DFT results

At the PBEsol level, MnAl<sub>2</sub>TiO<sub>6</sub> (R3) (-0.5% biaxial strain in the (0001) plane) (remark: not the ground state) shows a magnetization M of 0.50 μ_B/atom. At the HSE06 level, MnRhCl6 (C2) (spins up-up-down) shows a magnetization M of 0.17 μ_B/atom. At the rVV10 level, NpNi<sub>2</sub>Ge<sub>2</sub> (I4/mmm) (remark: not the ground state) shows a magnetization M of 0.80 μ_B/atom. According to AM05+SOC, CrRuFe2 (P4/mmm) (remark: doubtful) has a magnetization M of 0.39 μ_B/atom. According to HSE12s, CoIn2TiO6 (R3) has a magnetization M of 0.30 μ_B/atom. At the HSE06+D3(BJ) level, Ti<sub>3</sub>VS<sub>3</sub>Se<sub>5</sub> (P3m1) (+3% uniaxial strain along [1-100], other dimensions held) shows a magnetization M of 0.09 μ_B/atom. At the HSE03 level, HfMn<sub>2</sub>Cu<sub>3</sub> (P4/mmm) (remark: doubtful: it relaxed to a cell whose proportions differ from the given one's by over 8%) shows a magnetization M of 0.10 μ_B/atom. According to PBEsol, MnPt<sub>4</sub>CoNi<sub>3</sub> (Imm2) (+3% biaxial strain in the (001) plane) has a magnetization M of 0.90 μ_B/atom. At the HSE06 level, Na2MoF6 (P-31m) (+0.75% biaxial strain in the (10-10) plane) shows a magnetization M of 0.22 μ_B/atom. According to HSE06, Li<sub>3</sub>CeSb<sub>2</sub> (P-3m1) has a magnetization M of 0.17 μ_B/atom. At the PBEsol level, Ru<sub>2</sub>Co<sub>5</sub>Ni<sub>3</sub> (P3m1) shows a magnetization M of 0.85 μ_B/atom. At the r²SCAN level, WNi7 (Fm-3m) (+2.4% uniaxial strain along [111], other dimensions held) (remark: doubtful) shows a magnetization M of 0.21 μ_B/atom. According to DD-RSH-CAM, langasite-type Sr<sub>3</sub>Fe<sub>3</sub>Si<sub>2</sub>NbO<sub>14</sub> (spins parallel) has a magnetization M of 0.65 μ_B/atom. As measured, unstrained Ni3Fe (Pm-3m) has a saturation moment per atom of 1.183 μB (magnetic induction). At the PBEsol level, Ni3Fe (Pmmn) (-3% biaxial strain in the (001) plane, other dimensions held) shows a magnetization M of 1.10 μ_B/atom. At the PBEsol level, V<sub>4</sub>CdO<sub>10</sub> (Amm2) (-0.75% uniaxial strain along [001]) shows a magnetization M of 0.13 μ_B/atom. At the vdW-DF2 level, MnRh<sub>2</sub>S<sub>4</sub> (Fd-3m) shows a magnetization M of 0.00 μ_B/atom. At the PBEsol level, CrAuSe<sub>4</sub> (P2/m) (spins 120° spiral) shows a magnetization M of 0.00 μ_B/atom. According to r²SCAN, Mo<sub>2</sub>Mn (I4/mmm) (remark: not the ground state) has a magnetization M of 0.73 μ_B/atom. According to r²SCAN, Fe<sub>4</sub>Pt<sub>4</sub>Ni (I4/mmm) (at 8 GPa) has a magnetization M of 1.60 μ_B/atom. At the LDA (VWN) level, MnFe<sub>3</sub>Pd (I4mm) shows a magnetization M of 2.08 μ_B/atom. According to r²SCAN, chromium monosilicide (Pm-3m) has a magnetization M of 0.95 μ_B/atom. At the r²SCAN level, Fe<sub>7</sub>Mo<sub>6</sub> (R-3m) shows a magnetization M of 0.92 μ_B/atom. According to PBEsol, Ni<sub>5</sub>LiP (P4/mmm) (+4.5% uniaxial strain along [110], other dimensions held) has a magnetization M of 0.07 μ_B/atom. At the PBEsol level, MnSnGe (I4mm) (spins up-down-up-down) shows a magnetization M of 0.00 μ_B/atom. At the HSE06 level, La6GdSe8 (Fm-3m) (-3.6% biaxial strain in the (001) plane, other dimensions held) shows a magnetization M of 0.49 μ_B/atom. Measurements on unstrained Co0.25Pt0.75 (Pm-3m) find a saturation moment per atom of 0.7 μB. According to r2SCAN+rVV10, CoPt<sub>3</sub> (P4/nmm) (on the lattice of CoMn3) has a magnetization M of 0.45 μ_B/atom. At the LDA+SOC level, V<sub>3</sub>NbCo<sub>2</sub> (P4/mmm) shows a magnetization M of 0.24 μ_B/atom. According to LDA, Ni<sub>2</sub>Ag<sub>3</sub> (I4/mmm) has a magnetization M of 0.19 μ_B/atom. At the mBEEF level, Fe<sub>3</sub>Ni (Immm) shows a magnetization M of 2.26 μ_B/atom. At the optB86b-vdW level, Li<sub>7</sub>Mn<sub>5</sub>O<sub>12</sub> (P2/m) shows a magnetization M of 0.50 μ_B/atom. According to SCAN+rVV10, MnPd<sub>5</sub>As (P4/mmm) (spins parallel) has a magnetization M of 0.64 μ_B/atom. According to optB88-vdW, BaAg2IrF8 (P2/m) has a magnetization M of 0.08 μ_B/atom.